Calculated properties

With r²SCAN, we obtain for Y3Sc2Al3O12 [Ia-3d] a magnetic moment of 0.00 μB/atom. With r²SCAN, we obtain for Sr₆Mg₂₃Bi [Fm-3m, #225] a volume of 28.4 Å³/atom. With r²SCAN, we obtain for epsilon-NbN [P63/mmc] a root-mean-square Fermi velocity of 4.02 10⁵ m/s, a plasma frequency along a of 4.22 eV, a plasma frequency along b of 4.22 eV, a plasma frequency along c of 4.18 eV and a ratio of the highest to the lowest plasma frequency of 1.01. With linear response in r2SCAN, we obtain for LaZn₂Si₂ [I4/mmm, #139] an electron-phonon coupling λ of 0.50. Calculations on CuTaWSe₄ [Pmn2₁, #31] (temperature: 600, bands: hse06, carriers: holes, doping: 19) with perturbation theory (r2SCAN) yield an electronic permittivity, as AMSET was given it of 13.2. With r²SCAN, we obtain for CrNbO4 [P2/c] a density of 4.83 g/cm³, an energy above competing phases of 48 meV/atom and a cohesive energy of 6.22 eV/atom. With HSE06, we obtain for molybdenum diselenide (MoSe₂) [P-6m2, #187] a calculated least direct gap of 1.90 eV and a calculated band gap with spin-orbit coupling of 1.70 eV. In experiments on MoSe2 (2H, P63/mmc), the smallest direct gap is 1.69 eV (single crystal, 77 K, A exciton series limit, E perpendicular to c, exciton absorption series). In experiments on MoSe2 (P-6m2), the optical gap is 1.63 eV (film, 1 layer, 8 K, photoluminescence). Calculations on AuSi [Pmma] with r²SCAN yield a magnetic moment of 0.00 μB/atom. Calculations on SnSi [F-43m] with r²SCAN yield a shear modulus of 42 GPa and a Young's modulus of 103 GPa. With r2SCAN+U, we obtain for molybdenum dioxide (MoO₂) [Fm-3m, #225] a formation energy of -2.08 eV/atom. In the lab, MoO2 (P21/c) shows a formation enthalpy of -589.5 kJ/mol (298 K). With HSE06, we obtain for ordered TiNiGe₀.₅Si₀.₅ [P-4m2, #115] a calculated least direct gap of 0.94 eV. Calculations on LiScS2 [P63mc] (temperature: 300, grain: 20) with r2SCAN+rVV10 yield a lattice thermal conductivity along c at 300 K by the Boltzmann equation in r2SCAN of 5.70 W/(m K). Calculations on CsCuO [I4₁/acd, #142] with r2SCAN+U yield a bulk modulus of 22 GPa. Calculations on ordered CaYTe₀.₅Se₁.₅ [I4/mmm, #139] with r²SCAN yield a magnetic moment of 0.00 μB/atom. With r2SCAN+rVV10, we obtain for NaCl-type lutetium monotelluride a shear modulus of 23 GPa and a Young's modulus of 63 GPa. With r2SCAN+rVV10, we obtain for Mg3GeTe4 [R-3m] a volume of 26.2 Å³/atom. Calculations on Cu₂BeSiS₄ [I-4, #82] with HSE06 yield a formation energy of -0.76 eV/atom. Calculations on LuYN₂ [R-3m, #166] (temperature: 300) with r²SCAN yield a lattice thermal conductivity in its best direction at 300 K by the Boltzmann equation in r2SCAN of 16.63 W/(m K), a mean lattice thermal conductivity with one isotope of each element at 300 K by the Boltzmann equation in r2SCAN of 15.55 W/(m K), a share of the heat-carrying phonons' scattering that is by four-phonon collisions at 300 K by the Boltzmann equation in r2SCAN of 7.7 %, a free path beyond which half of the heat is carried at 300 K by the Boltzmann equation in r2SCAN of 26.4 nm, a lattice thermal conductivity along a at 300 K by the Boltzmann equation in r2SCAN of 16.63 W/(m K) and a lattice thermal conductivity along b at 300 K by the Boltzmann equation in r2SCAN of 16.63 W/(m K). Calculations on ScTaBe₇ [R-3m, #166] with r²SCAN yield a highest vibration at Γ, without the longitudinal shift of 684 cm⁻¹, a lowest optical vibration of 129 cm⁻¹ and a root-mean-square frequency of the vibrations of 447 cm⁻¹. Calculations on half-Heusler LiMgAs with r²SCAN yield a formation energy of -0.57 eV/atom. Calculations on Li₃Be₃As₂P [Cmme, #67] with r²SCAN yield a density of 3.02 g/cm³, an energy above competing phases of 2 meV/atom and a cohesive energy of 3.41 eV/atom. Calculations on CaMg₂P₂ [P-3m1, #164] (temperature: 300) with r²SCAN yield a lattice thermal conductivity along c at 300 K by the Boltzmann equation in r2SCAN of 7.74 W/(m K). Calculations on Ti₃Os₃SiP₂ [P-62m, #189] with r2SCAN+rVV10 yield a shear modulus of 122 GPa and a Young's modulus of 317 GPa. Calculations on the (110) BaZnGe₃ surface [I4mm, #107] with r²SCAN yield a work function of 3.67 eV.